DFT results

| formula | space group | case | functional | remark | result | measured |
|---|---|---|---|---|---|---|
| K$_{3}$NbSe$_{2}$Te$_{2}$ | Fmm2 | bismuth substituting for tellurium (BiTe), on 1 of 8 sublattice sites | mBEEF | doubtful | theoretical widest gap near the Fermi level 0.685 eV | - |
| barium calcium telluride (BaCaTe$_{4}$) | P4/nbm | sodium substituting for calcium (NaCa), on 1 of 8 sublattice sites | HSE | - | theoretical widest gap near the Fermi level 0.835 eV; theoretical gap between filled and empty levels 0.000 eV | - |
| stishovite (SiO$_{2}$) | - | platinum substituting for silicon (PtSi), on 1 of 16 sublattice sites | r2SCAN+rVV10 | - | theoretical widest gap near the Fermi level 3.518 eV; theoretical gap between filled and empty levels 3.518 eV | undoped SiO2 (P42/mnm): optical gap 8.75 eV (single crystal, 290 K, optical absorption threshold) |
| Ge$_{8}$SSe$_{7}$ | Pm | gallium substituting for germanium (GaGe) (site 4 of 6), 6.25% Ga doping | HSE | - | theoretical widest gap near the Fermi level 0.936 eV; theoretical gap between filled and empty levels 0.000 eV | - |
| CdHg3Se4 | I-42m | Bi substituting for Se, 1 in 16 | r2SCAN0 | doubtful | theoretical widest gap near the Fermi level 0.348 eV; theoretical gap between filled and empty levels 0.348 eV; net spin moment of the cell 1 μB; largest spin moment on one atom 0.506 μB | - |
| Mg$_{2}$Hg$_{4}$Se$_{3}$Te$_{3}$ | P1 | neutral magnesium vacancy (VMg) (next to 3 Se and 1 Te), simulation box of 36 atoms | HSE | - | theoretical widest gap near the Fermi level 0.566 eV; theoretical gap between filled and empty levels 0.000 eV | - |
| EuHBr | P4/nmm | - | HSE | - | theoretical widest gap near the Fermi level 2.199 eV; theoretical gap between filled and empty levels 2.199 eV; largest spin moment on one atom 6.827 μB | - |
| PbCd$_{3}$SSe$_{3}$ | Pmm2 | - | HSE | - | theoretical widest gap near the Fermi level 1.570 eV; theoretical gap between filled and empty levels 1.570 eV | - |
| indium aluminum phosphide (InAlP$_{2}$) | Pm | lead substituting for indium (PbIn) (site 3 of 3), on 1 of 6 sublattice sites | HSE | - | theoretical widest gap near the Fermi level 0.584 eV; theoretical gap between filled and empty levels 0.000 eV | Al0.5In0.5P (alloy, F-43m): smallest direct gap 2.69 eV (film, 5 K) |
| Ba$_{2}$GeAs$_{2}$ | P2$_{1}$/c | indium substituting for germanium (InGe), on 1 of 8 sublattice sites | DD-PBE0 | doubtful | theoretical widest gap near the Fermi level 0.388 eV | - |
| In$_{2}$Ga$_{2}$P$_{3}$As | P1 | aluminum substituting for gallium (AlGa) (site 3 of 4), on 1 of 8 sublattice sites | HISS | - | theoretical widest gap near the Fermi level 1.651 eV; theoretical gap between filled and empty levels 1.651 eV | - |
| lanthanum tungsten oxide (La$_{2}$W$_{2}$O$_{9}$) | P$\bar{1}$ | cadmium substituting for tungsten (CdW) (6-fold site), on 1 of 4 sublattice sites | HSE | - | theoretical widest gap near the Fermi level 1.954 eV; theoretical gap between filled and empty levels 1.954 eV; net spin moment of the cell 4 μB; largest spin moment on one atom 0.890 μB | - |